Computed values

With MACE-MPA-0 (machine-learned potential), we obtain for Cu₂In₂SnSb (P-4m2) a formation energy of 0.0 eV/atom.
With GGA-PBE, we obtain for zincblende zinc telluride (-4.5% uniaxial strain along [110]) (remark: doubtful) a mean electronic relative permittivity of 9.061. When unstrained ZnTe (F-43m) is measured, the electronic permittivity is 7.28.
With GGA-PBEsol, we obtain for Sc₂In₂AlN₅ (Imm2) a volume of 11 Å³/atom.
With GGA-PBEsol, we obtain for alumina (Al₂O₃) (R-3) a bulk modulus of 197 GPa. When Al2O3 (phase not stated) is measured, the bulk modulus is 254 GPa (298 K, adiabatic).
Calculations on lead metastannate (PbSnO₃) (P4mm) with DFT-LDA yield a mean electron effective mass of 0.28 m_e.
Calculations on PtGe₂Te₃ (Immm) with PET-OMat-S (machine-learned potential) yield a formation energy of -0.1 eV/atom.
Calculations on Zr₂InC MAX phase (P6₃/mmc) (-1% uniaxial strain along [0001]) with r²SCAN yield a volume of 18 Å³/atom.
With rev-vdW-DF2, we obtain for ordered W₀.₇₅Mo₀.₂₅Se₂ (Pmm2) a volume of 21 Å³/atom.
Calculations on CoAgAl2 (P4/mmm) (-1.2% biaxial strain in the (001) plane) with GGA-PBE yield a density of states within about 0.2 eV of the Fermi level of 0.325 states/eV per atom, a mean Fermi velocity of 6.807 10⁵ m/s, a spin polarisation near the Fermi level of 20.41 % and a largest spin moment on one atom of 0.514 μB.
Calculations on CoNi₂Fe₂ (R3m) with r²SCAN yield a density of states within about 0.2 eV of the Fermi level of 0.869 states/eV per atom, a spin polarisation near the Fermi level of -69.96 % and a largest spin moment on one atom of 2.846 μB.
With GFN1-xTB (tight binding), we obtain for In₂GaAlN₄ (P1) (P1 order with 67% unlike pairs) an energy relative to the Cm order of -0.641 meV/atom.
With GGA-PBEsol, we obtain for VTaO4 (I-4m2) (spins alternating (110) planes) (remark: doubtful) a density of states within about 0.4 eV of the Fermi level of 0.565 states/eV per atom.